According to DFT-LDA, VCaBaO₄ (space group #107) (on the lattice of SrCaVO4) has a total magnetic moment per atom of 0.11 Bohr magnetons per atom.

According to PW91, L10 FeNi (at 10 GPa) has a total magnetic moment per atom of 1.62 Bohr magnetons per atom. In experiments on Fe0.5Ni0.5 (alloy, Fm-3m) at ambient pressure, the saturation moment per atom is 1.65 μB (magnetisation).

At the GGA-PBE level, VPtSi (space group F-43m) shows a total magnetic moment per atom of 0.33 Bohr magnetons per atom.

According to GGA-PBE, FeNi₃ (space group #139) (+0.75% uniaxial strain along [110]) has a total magnetic moment per atom of 1.14 Bohr magnetons per atom. In the lab, unstrained Fe0.25Ni0.75 (Pm-3m) shows a saturation moment per atom of 1.22 μB (single crystal, 300 K, atomically ordered, volume magnetization).

According to DFT-LDA, HfCu (space group #221) (remark: doubtful) has a total magnetic moment per atom of 0.00 Bohr magnetons per atom.

At the PW91 level, Ir₂FeMoB₂ (space group #31) shows a total magnetic moment per atom of 0.36 Bohr magnetons per atom.

At the GGA-PBE level, Mn6ZnAlC2 (space group P4/mmm) shows a total magnetic moment per atom of 0.92 Bohr magnetons per atom.

According to r²SCAN, V₄CaBa₃O₁₂ (space group #47) has a total magnetic moment per atom of 0.20 Bohr magnetons per atom.

According to GGA-PBEsol, NaCrO2 (space group C2/m) (on the lattice of CuCrO2) has a total magnetic moment per atom of 0.00 Bohr magnetons per atom.

According to PBE+U, Fe₃NaO₂F₆ (space group #14) has a total magnetic moment per atom of 0.00 Bohr magnetons per atom.

At the MS2 level, CrTi₃N (space group #221) (at 1.5 GPa) shows a total magnetic moment per atom of 0.23 Bohr magnetons per atom.

At the GGA-PBE level, Ni₃TeO₆ (space group #146) (remark: not the ground state) shows a total magnetic moment per atom of 0.60 Bohr magnetons per atom.